Computed values

MgCd<sub>5</sub>ZnTe<sub>7</sub> (R3m) (uniaxial [11-20] strain of -1%) was studied in r2SCAN, where its directional harmonic mean hole mass ⟨1/m<sub>h</sub>*⟩⁻¹ equals 0.280 m0, its energy relative to the unstrained structure equals 0.502 meV/atom and its uniaxial tensile stress (negative in compression) equals -0.423 GPa.

Within SevenNet-l3i5 (machine-learned potential), CaTaNO2 (P4/mmm, No. 123) is found to have a lowest Γ-point phonon frequency excluding acoustic modes (imaginary reported as negative) of -222.6 cm⁻¹.

Within rev-vdW-DF2, nitrogen (N) (Immm) (4.5 GPa) (remark: doubtful) is found to have a directional harmonic mean hole mass ⟨1/m<sub>h</sub>*⟩⁻¹ of 3.265 m0.

Cs2AgBiCl6 double perovskite (Fm-3m) (-2.25% biaxial strain in the (001) plane) was studied in SevenNet-0 (machine-learned potential), where its atomic volume equals 32.5 Å^3/atom. Measurements on unstrained Cs2AgBiCl6 (Fm-3m) find a volume of 31.43 Å³/atom (293 K, diffraction).

V<sub>8</sub>CrMn (C2/m) was studied in MACE-MPA-0 (machine-learned potential), where its Hill shear modulus equals 62.14 GPa, its Young's modulus E in the Hill approximation equals 169.6 GPa, its ν<sub>H</sub> equals 0.364, its longitudinal sound velocity v<sub>l</sub> (polycrystalline) equals 6.613 km s⁻¹, its isotropic aggregate V<sub>S</sub> equals 3.054 km s⁻¹ and its elastic Debye temperature θ<sub>D</sub> equals 437.6 K.

Within r2SCAN, hexagonal lithium peroxide (-1.5% (10-10) biaxial strain) (remark: doubtful) is found to have a directional harmonic mean hole mass ⟨1/m<sub>h</sub>*⟩⁻¹ of 2.293 m0.

Within MACE-MPA-0 (machine-learned potential), HfTiAg (P4/mmm) is found to have a Hill shear modulus of 44.60 GPa, a Young's modulus E in the Hill approximation of 117.6 GPa, a ΔE relative to I4mm of -0.250 meV/atom, a ν<sub>H</sub> of 0.318, a longitudinal sound velocity v<sub>l</sub> (polycrystalline) of 4.142 km s⁻¹ and an isotropic aggregate V<sub>S</sub> of 2.139 km s⁻¹.

InHf<sub>5</sub>N<sub>4</sub> (C2/m) was studied in TM, where its DOS within ~0.2 eV of E<sub>F</sub> equals 0.579 states/eV per atom.

RuNi<sub>2</sub>Al<sub>3</sub> (P-3m1) was studied in MACE-MPA-0 (machine-learned potential), where its Hill shear modulus equals 67.40 GPa, its Young's modulus E in the Hill approximation equals 179.4 GPa, its elastic constant C<sub>11</sub> equals 297.2 GPa, its elastic constant C<sub>12</sub> equals 130.1 GPa, its elastic constant C<sub>13</sub> equals 101.0 GPa and its elastic constant C<sub>33</sub> equals 336.1 GPa.

Within PBEsol, rock-salt HgO (Fm-3m) (started as rocksalt) is found to have a cell parameter a of 4.845 Å, a mass density of 12.65 g/cm^3, a mean distance to the closest neighbouring atom of 2.423 Å and a minimum nearest-neighbour distance for Hg of 2.423 Å. Experimentally, HgO (red, orthorhombic, Pnma) has a density of 11.1 g/cm³ (298 K).

AlGaSe2Te (R3m) (at 8 GPa) was studied in LDA, where its DOS within ~0.2 eV of E<sub>F</sub> equals 0.231 states/eV per atom.

Within PBEsol, SrAuSeF (P4/nmm) is found to have a formation enthalpy of -1.92 eV per atom.

HgZnSe2 (Cm) (+1.5% uniaxial strain along [11-20]) was studied in BEEF-vdW, where its atomic volume equals 27.9 Å^3/atom.

FePt6Pd (P4/mmm) was studied in PBEsol, where its cell parameter a equals 3.882 Å, its length of lattice vector c equals 7.735 Å, its mass density equals 18.99 g/cm^3 and its mean distance to the closest neighbouring atom equals 2.709 Å.

MoWTl<sub>2</sub>O<sub>8</sub> (Cmmm) was studied in rMS-RPBEl, where its DOS within ~0.4 eV of E<sub>F</sub> equals 0.296 states/eV per atom.

Within PBEsol, CrZn (P4/nmm) (two-up, two-down spin sequence) is found to have a cell parameter a of 2.924 Å, a length of lattice vector c of 5.843 Å, a mass density of 7.803 g/cm^3 and a mean distance to the closest neighbouring atom of 2.437 Å.

C<sub>24</sub>H<sub>10</sub>F<sub>24</sub>N<sub>10</sub>Rh<sub>2</sub> (P-1) was studied in rVV10, where its atomic volume equals 12.0 Å^3/atom. Experiment gives it a volume of 12.58 Å³/atom (100 K, diffraction).

In2Al3As3P2 (Imm2) was studied in HSE06, where its calculated band-gap energy equals 1.91 eV.

Within PBEsol, thoreaulite (Ta<sub>2</sub>SnO<sub>6</sub>) (5 GPa) is found to have a calculated min. direct gap of 2.102 eV.

Within PBEsol, L12 FePt<sub>3</sub> (Pm-3m) (-1.6% (001) biaxial strain) (remark: not the ground state) is found to have an atomic volume of 14.1 Å^3/atom. In the lab, unstrained FePt3 (Pm-3m) shows a volume of 14.42 Å³/atom (diffraction).

Na3AuTe2 (I4132, cubic) (uniaxially strained by +2.4% along [111]) was studied in HSE06, where its calculated min. direct gap equals 2.916 eV, its energy relative to the unstrained structure equals 1.217 meV/atom and its uniaxial tensile stress (negative in compression) equals 0.564 GPa.

KRhSe2 (R-3m) was studied in TASK, where its calculated min. direct gap equals 1.550 eV.

Within revTPSS, HfTa<sub>5</sub>C<sub>3</sub>Ge<sub>3</sub> (P3m1) (remark: doubtful: it includes the strain energy of another functional's geometry) is found to have a formation enthalpy of 0.13 eV per atom.

Within HSE06, BaLa<sub>2</sub>O<sub>4</sub> (Cmcm) is found to have a formation enthalpy of -3.28 eV per atom.